DFT results

Calculations on Nb2W4C3N3 (space group P3m1, no. 156) with TM yield a computed bandgap of 0.00 eV.
Calculations on K2CdGeO4 (space group I-4, no. 82) with DD-RSH-CAM yield a computed bandgap of 5.89 eV.
With PBEsol+DMFT, we obtain for Mn2Ga3 (space group P-3m1) (-3.6% biaxial strain in the (0001) plane) a computed bandgap of 0.00 eV.
With HSE12s, we obtain for SrPdCuZn (space group R3m) a computed bandgap of 0.00 eV.
Calculations on Mn5Pt (space group C2/m, no. 12) with DFT-PBEsol (remark: doubtful) yield a computed bandgap of 0.00 eV.
With DFT-PBEsol, we obtain for PdCo2PtGe2 (space group Amm2, no. 38) a computed bandgap of 0.00 eV.
Calculations on Ag3AuHg2O8 (space group P-1, no. 2) with BEEF-vdW yield a computed bandgap of 0.78 eV.
With rev-vdW-DF2, we obtain for CdO (space group Fm-3m) (-1% biaxial strain in the (001) plane) a computed bandgap of 0.00 eV. In experiments on unstrained CdO (rock-salt, Fm-3m), the band gap is 0.8 eV (298 K, indirect).
Calculations on Cd4Zn4Se7Te (space group P3m1, no. 156) with GW (G0W0 from r²SCAN) yield a computed bandgap of 0.87 eV.
Calculations on USiS (space group P4/nmm) (+1.6% biaxial strain in the (001) plane) with DFT-PBEsol yield a computed bandgap of 0.00 eV.
With PBEsol+D3(BJ), we obtain for BiSbTe2Se2 (space group Cm) (at 1.5 GPa) (remark: doubtful: the cells may differ in a second way, such as a distortion that only some of them made, so their differences needn't come from the stated change) a computed bandgap of 0.00 eV.
With DFT-PBEsol, we obtain for Cs2PdS2 (space group Cmc21, no. 36) a computed bandgap of 1.02 eV.
With DFT-HSE06, we obtain for ordered YAs0.5Sb0.5 (space group R-3m, no. 166) a computed bandgap of 0.00 eV.
Calculations on antifluorite dipotassium hexachlororhenate (space group Fm-3m, no. 225) (+3% strain applied along the [001] axis) with DFT-PBEsol (remark: not the ground state) yield a computed bandgap of 0.69 eV.
Calculations on Sr2Pb3O8 (space group C2/m, no. 12) with GW (G0W0 from PBEsol) yield a computed bandgap of 2.27 eV.
With DFT-HSE06, we obtain for ordered W0.25Mo0.75 (space group Fm-3m, no. 225) (at 5 GPa) a computed bandgap of 0.00 eV.
With WC, we obtain for Y4AlS3 (space group I4/mmm, no. 139) (constrained to the Y4InS3 lattice) a computed bandgap of 0.00 eV.
With DFT-PBEsol, we obtain for Cd3MnTe4 (space group R3m, no. 160) (ferromagnetic order) a computed bandgap of 0.33 eV.
Calculations on BaMgF4 (barium magnesium tetrafluoride) (space group Cmcm, no. 63) (+2% strain applied along the [010] axis) with DFT-HSE06 yield a computed bandgap of 9.08 eV. Measurements on unstrained BaMgF4 (Cmc21) find an optical gap of 9.5 eV (absorption onset from transmission and excitation spectra).
With DFT-HSE06, we obtain for BaSrInSbO6 (space group F-43m, no. 216) (constrained to the BaSrNiSbO6 lattice) a computed bandgap of 4.34 eV.
Calculations on In3AlNP3 (space group Amm2, no. 38) (constrained to the Ga3AlNP3 lattice) with DFT (LDA) yield a computed bandgap of 0.00 eV.
With GW (G0W0 from PBE), we obtain for C12O12Ru4S4 (space group I-43m, no. 217) (at 4.5 GPa) a computed bandgap of 4.04 eV.
With r²SCAN+D3(BJ)-ATM, we obtain for TiZnGa (space group P63/mmc) a computed bandgap of 0.00 eV.
Calculations on Li10SiP2S12 (space group P42mc, no. 105) with HSE12s yield a computed bandgap of 3.55 eV.
Calculations on PbGe3O8 (space group C2/m, no. 12) ([010] axis strained by +1.6%, remaining dimensions unchanged) with DFT-PBEsol (remark: doubtful: the gap is so narrow that the bands may be crossed or inverted) yield a computed bandgap of 0.09 eV.
Calculations on YTaGe (space group I4/mmm) with vdW-DF3-opt2 yield a computed bandgap of 0.00 eV.
With DFT-r2SCAN, we obtain for Sr6SnO8 (space group Fm-3m, no. 225) a computed bandgap of 2.87 eV.
With LAK, we obtain for Mg3RuAu2 (space group P4/mmm) a computed bandgap of 0.00 eV.
With DFT-PBEsol, we obtain for LaAg3O4 (space group Pm-3n, no. 223) a computed bandgap of 0.00 eV.
Calculations on KPH (space group P1, no. 1) ([100] axis strained by +3%, remaining dimensions unchanged) with GW (G0W0 from r²SCAN) yield a computed bandgap of 3.79 eV.
Calculations on Hf3ZnO (space group Cmcm) (on the lattice of Hf3NiO) with DFT-PBEsol yield a computed bandgap of 0.00 eV.
Calculations on MnCuZn6 (space group P4/mmm) (+3% biaxial strain in the (001) plane, other dimensions held) with PBEsol+DMFT yield a computed bandgap of 0.00 eV.